{"compound": "tetragonal Sr4NTe2F", "space_group": "P4mm, no. 99", "method": "HSE06", "calculated bandgap energy [eV]": 1.22}
{"compound": "orthorhombic Na2ZnS2", "space_group": "Ibam, no. 72", "method": "HSE06", "calculated bandgap energy [eV]": 3.57}
{"compound": "tetragonal Ba2ZnF6", "space_group": "I4/mmm, no. 139", "method": "r2SCAN", "density ρ [g/cm³]": 5.56, "E_compound − E_competing phases [meV atom⁻¹]": 4, "atomization energy per atom [eV per atom]": 4.87}
{"compound": "tetragonal La2Tl", "space_group": "I4/mmm, no. 139", "method": "PBE", "density ρ [g/cm³]": 7.62, "E_compound − E_competing phases [meV atom⁻¹]": 52, "atomization energy per atom [eV per atom]": 3.75, "density of states at the Fermi energy [per eV per atom]": 1.41}
{"compound": "hexagonal BaHfSi3O9", "space_group": "P-6c2, no. 188", "system": "neutral v(Si) center", "method": "r2SCAN", "ΔM_tot per vacancy [μB]": 0.00}
{"compound": "tetragonal InCl", "space_group": "P4/nmm, no. 129", "method": "r2SCAN+rVV10", "cell volume per atom [Å³/atom]": 29.2, "measured": "InCl (P213): volume = 29.56 Å³/atom (diffraction)"}
{"compound": "monoclinic SrAl2S4", "space_group": "P21/c, no. 14", "method": "r2SCAN+U, at the ground state's structure", "estimated 5d level depth (E_C − E_5d) of divalent europium [eV]": 0.91}
{"compound": "thortveitite-type Ca2As2O7", "space_group": "C2/m, no. 12", "method": "r2SCAN", "high-frequency dielectric constant ε_∞ (r2SCAN)": 2.89}
{"compound": "rhombohedral Rh4As2P3Te3", "space_group": "R3, no. 146", "method": "r2SCAN", "cell volume per atom [Å³/atom]": 18.3}
{"compound": "Ga-doped 4H-SiC (N_Ga = 10^19.4 cm⁻³, T_growth = 1200 °C, anion share = 1)", "method": "HSE06 defect energies in mass action", "remark": "in holes, at the solubility limit", "log10 of the doping limit in cm⁻³": 15.84}
{"compound": "trigonal Na2ScO2F", "space_group": "P-3m1, no. 164", "method": "BEEF-vdW", "density ρ [g/cm³]": 3.19}
{"compound": "CsCl-type PdBe(100) slab", "method": "PBE", "surface energy [J/m²]": 1.78}
{"compound": "Gd2Ni2Pb", "space_group": "Cmmm", "method": "r2SCAN", "cell volume per atom [Å³/atom]": 21.2}
{"compound": "trigonal TiTeS", "space_group": "P3m1, no. 156", "method": "r2SCAN+D4", "magnetic moment [Bohr magnetons per atom]": 0.00}
{"compound": "cubic ordered Cs0.5K0.5MgF3", "space_group": "Fm-3m, no. 225", "system": "gap: HSE06, wavelength: 589, thickness: 500", "method": "an independent-particle absorption spectrum (r2SCAN, shifted to HSE06's gap)", "calculated absorption onset offset E_onset − E_g [eV]": 0.02, "refractive index n (λ = 589 nm)": 1.49, "birefringence at 589 nm": 0.000}
{"compound": "MgCoNiSi2", "space_group": "P4/nmm", "system": "interstitial H", "method": "PBEsol", "E_b of one added H atom [eV]": -0.30, "partial atomic volume of a single added H atom [Å³]": 2.3, "change in total magnetic moment of the cell on adding one H atom [μB]": 0.00}